Calculated properties

[DFT-r2SCAN] Au6InAl intermetallic (P4/mmm, tetragonal): density ρ = 15.60 g/cm^3, mean nearest-neighbour distance = 2.866 Å, unit cell dimension a = 4.139 Å, c lattice constant = 8.225 Å, average nearest-neighbor distance at the 12-coordinate Au site = 2.921 Å
[r2SCAN+rVV10] GeIn4STe6 (P-3m1, trigonal): density ρ = 6.242 g/cm^3, mean nearest-neighbour distance = 2.883 Å, unit cell dimension a = 4.190 Å, c lattice constant = 23.26 Å, average nearest-neighbor distance at the 6-coordinate In site = 2.953 Å
[DFT-PBEsol] PdAu6Al intermetallic (P4/mmm, tetragonal): density ρ = 16.73 g/cm^3, mean nearest-neighbour distance = 2.823 Å, unit cell dimension a = 4.068 Å, c lattice constant = 7.889 Å, average nearest-neighbor distance at the 12-coordinate Pd site = 2.862 Å
[DFT-PBEsol] Pd12AuSn3 intermetallic (P4/mmm, tetragonal): density ρ = 12.21 g/cm^3, mean nearest-neighbour distance = 2.783 Å, unit cell dimension a = 3.968 Å, c lattice constant = 15.80 Å, average nearest-neighbor distance at the 12-coordinate Au site = 2.798 Å
[DFT-PBEsol] Hf3Zr5Zn2 intermetallic (Amm2, orthorhombic): density ρ = 9.156 g/cm^3, mean nearest-neighbour distance = 2.965 Å, unit cell dimension a = 4.479 Å, unit-cell parameter b = 4.479 Å, average nearest-neighbor distance at the 12-coordinate Zr site = 3.108 Å
[r2SCAN+rVV10] CoCl2 (Fm-3m) (remark: not the ground state): density ρ = 3.844 g/cm^3, mean nearest-neighbour distance = 2.631 Å, unit cell dimension a = 6.076 Å, closest interatomic contact involving cobalt = 2.631 Å [measured: CoCl2 (hexagonal, R-3m): density 3.36 g/cm³ (298 K)]
[DFT-r2SCAN] AlB2-type chromium diboride (P6/mmm, hexagonal): density ρ = 5.178 g/cm^3, mean nearest-neighbour distance = 1.917 Å, unit cell dimension a = 2.984 Å, c lattice constant = 3.061 Å, average nearest-neighbor distance at the 12-coordinate Cr site = 2.305 Å [measured: density 5.2 g/cm³ (theoretical density), a = 2.973, c = 3.072 Å (powder, X-ray diffraction)]
[rev-vdW-DF2] Sn2Mg2SeTe3 (P3m1): density ρ = 4.276 g/cm^3, mean nearest-neighbour distance = 2.795 Å, unit cell dimension a = 4.300 Å, c lattice constant = 18.14 Å, average nearest-neighbor distance at the 3-coordinate Mg site = 2.616 Å
[DFT-r2SCAN] magnesium gold arsenide MgAuAs (P63/mmc, hexagonal): density ρ = 8.296 g/cm^3, mean nearest-neighbour distance = 2.700 Å, unit cell dimension a = 4.335 Å, c lattice constant = 7.285 Å, average nearest-neighbor distance at the 3-coordinate As site = 2.503 Å
[DFT-r2SCAN] YGaN2 (P3m1): density ρ = 5.247 g/cm^3, mean nearest-neighbour distance = 2.048 Å, unit cell dimension a = 3.491 Å, c lattice constant = 11.20 Å, average nearest-neighbor distance at the 4-coordinate Y site = 2.211 Å
[DFT-PBEsol] tungsten titanium chromium carbide WTiCrC3 (P-6m2, hexagonal), P-6m2 atomic arrangement with 14% mixed pairs: density ρ = 9.206 g/cm^3, mean nearest-neighbour distance = 2.105 Å, unit cell dimension a = 2.861 Å, c lattice constant = 16.27 Å
[DFT-PBEsol] silver nickel iodide AgNiI4 (C2, monoclinic): density ρ = 5.550 g/cm^3, mean nearest-neighbour distance = 2.511 Å, unit cell dimension a = 8.529 Å, unit-cell parameter b = 10.97 Å, c lattice constant = 6.015 Å, interaxial angle β in the conventional cell = 134.2 °
[DFT-PBEsol] silver zirconium selenide Ag3ZrSe4 (Amm2, orthorhombic): density ρ = 5.781 g/cm^3, mean nearest-neighbour distance = 2.520 Å
[DFT-r2SCAN] calcium ruthenium lead oxide CaRuPb2O6 (R3, rhombohedral), R3 atomic arrangement with 71% mixed pairs: density ρ = 7.710 g/cm^3, mean nearest-neighbour distance = 2.081 Å
[r2SCAN+D3(BJ)] copper(I) cyanide (CuCN) (R3m, rhombohedral): density ρ = 3.342 g/cm^3, mean nearest-neighbour distance = 1.383 Å, unit cell dimension a = 5.668 Å, c lattice constant = 4.799 Å, average nearest-neighbor distance at the 2-coordinate Cu site = 1.815 Å [measured: a = 5.912, c = 4.849 Å (powder, 10 K, neutron diffraction); CuCN (phase not stated): density 2.9 g/cm³ (298 K)]
[rev-vdW-DF2] ReWSeTe3 (P3m1, trigonal): density ρ = 9.615 g/cm^3, mean nearest-neighbour distance = 2.678 Å, unit cell dimension a = 3.478 Å, average nearest-neighbor distance at the 6-coordinate Re site = 2.703 Å
[DFT-PBEsol] Ta2Co8NiGa (P3m1): density ρ = 11.46 g/cm^3, mean nearest-neighbour distance = 2.390 Å, unit cell dimension a = 4.644 Å, c lattice constant = 7.464 Å, average nearest-neighbor distance at the 16-coordinate Ta site = 2.763 Å
[r2SCAN+rVV10] Sn3MoS2Se6 (P3m1, trigonal): density ρ = 5.677 g/cm^3, mean nearest-neighbour distance = 2.627 Å, unit cell dimension a = 3.695 Å, c lattice constant = 24.49 Å, average nearest-neighbor distance at the 6-coordinate Mo site = 2.556 Å
[DFT-r2SCAN] bismuth iron scandium oxide Bi2FeScO6 (P4/mmm, tetragonal): density ρ = 8.471 g/cm^3, mean nearest-neighbour distance = 2.073 Å, unit cell dimension a = 5.478 Å, c lattice constant = 4.016 Å, average nearest-neighbor distance at the 6-coordinate Sc site = 2.022 Å
[DFT-r2SCAN] Mn7Sn (Fm-3m): density ρ = 6.432 g/cm^3, mean nearest-neighbour distance = 2.843 Å, unit cell dimension a = 8.040 Å, average nearest-neighbor distance at the 12-coordinate Sn site = 2.843 Å
[DFT-r2SCAN] Al6NP4As (P3m1, trigonal): density ρ = 2.721 g/cm^3, mean nearest-neighbour distance = 2.253 Å, unit cell dimension a = 3.776 Å, c lattice constant = 18.52 Å, Al-site bond distance averaged over the first neighbor shell = 2.313 Å
[DFT-r2SCAN] ZnGeSi2N4 (I-4, tetragonal): density ρ = 4.620 g/cm^3, mean nearest-neighbour distance = 1.858 Å, unit cell dimension a = 4.708 Å, c lattice constant = 8.115 Å, average nearest-neighbor distance at the 4-coordinate Zn site = 2.139 Å
[HSE06+D3] Se3S (C2, monoclinic), C2 atomic arrangement with 50% mixed pairs: density ρ = 3.583 g/cm^3, mean nearest-neighbour distance = 2.193 Å, unit cell dimension a = 13.35 Å, unit-cell parameter b = 5.601 Å, c lattice constant = 8.780 Å, interaxial angle β in the conventional cell = 130.5 °
[DFT-PBEsol] scandium manganese copper carbide Sc2MnCuC (P4/mmm, tetragonal) (remark: not the ground state): density ρ = 4.988 g/cm^3, mean nearest-neighbour distance = 2.206 Å, unit cell dimension a = 4.474 Å, c lattice constant = 3.666 Å, average nearest-neighbor distance at the 12-coordinate Cu site = 2.983 Å